Ba1 K1 Sb1 in F-43m, No. 216; r2SCAN; volume 47 Å³/atom
In2 S1 in P-3m1, No. 164; r2SCAN+rVV10; volume 25 Å³/atom
Cd1 Pd5 Se1 in P4/mmm, No. 123; r2SCAN; volume 16 Å³/atom
B2 Be1 C2 in Pmc21, No. 26; r2SCAN; volume 8 Å³/atom
Ca2GaSiI in R3m; r2SCAN+rVV10; volume 26 Å³/atom
BaGeF6 in R-3m; r2SCAN+rVV10; volume 14 Å³/atom; vs measured: volume 13.63 Å³/atom (diffraction)
Ga5 Zr3 in Cmcm, No. 63; r2SCAN; volume 18 Å³/atom
Cl1 Cs3 Ge2 Pt2 in Pmmn, No. 59; r2SCAN+rVV10; volume 35 Å³/atom
Cs2 Pb6 Pd1 in P-62m, No. 189; r2SCAN+rVV10; volume 38 Å³/atom
SrAg2Bi2 in P4/nmm; PBE; volume 29 Å³/atom
Al1 B1 Ba1 O4 in P3, No. 143; PBEsol; volume 14 Å³/atom
CsNbS3 in Cmc21; r2SCAN+rVV10; volume 28 Å³/atom
As2 K2 Sn1 in Ibam, No. 72; r2SCAN+rVV10; volume 33 Å³/atom
I5 In2 La1 in Amm2, No. 38; HSE06+D3; volume 37 Å³/atom
Ba2 H6 Pd1 in I4/mmm, No. 139; r2SCAN; volume 15 Å³/atom
H2 K3 Lu1 O8 Si2 in P-1, No. 2; PBEsol; volume 13 Å³/atom
α-GeTe in R3m; r2SCAN+D4; volume 28 Å³/atom; vs measured: GeTe (Fm-3m): volume 27.16 Å³/atom (diffraction)
Ba2VN3 in Cc; r2SCAN+rVV10; volume 18 Å³/atom
K3 Nb1 O7 W1 in Cmc21, No. 36; r2SCAN; volume 14 Å³/atom
H1 Sc1 in F-43m, No. 216; r2SCAN+rVV10; volume 13 Å³/atom
Mg2 Pd4 Si1 in P4/mmm, No. 123; r2SCAN; volume 16 Å³/atom
Ge1 Pr2 Rh3 in R-3m, No. 166; r2SCAN+rVV10; volume 19 Å³/atom
Br1 F6 Pb1 Ta1 in Cm, No. 8; r2SCAN; volume 19 Å³/atom
Sr9In5 in P4/mmm; PBEsol; volume 38 Å³/atom
Na1 S2 Y1 in R-3m, No. 166; r2SCAN; volume 23 Å³/atom; vs measured: volume 22.49 Å³/atom (302 K, diffraction)
In2 Se4 Te1 in I4/m, No. 87; r2SCAN+rVV10; volume 28 Å³/atom
Bi2 Hg1 O4 in C2/m, No. 12; r2SCAN+rVV10; volume 16 Å³/atom
NaCa4Ta3S12 in I-42d; r2SCAN; volume 27 Å³/atom
Be1 F4 Ga1 In1 in Pnma, No. 62; r2SCAN; volume 16 Å³/atom
KAuTe in Cmcm; r2SCAN+rVV10; volume 34 Å³/atom; vs measured: KAuTe (P63/mmc): volume 30.36 Å³/atom (diffraction)
H4 K2 Pt1 in P42/mnm, No. 136; r2SCAN+rVV10; volume 18 Å³/atom
Ba2 O8 Si1 Ti2 in Pc, No. 7; r2SCAN; volume 16 Å³/atom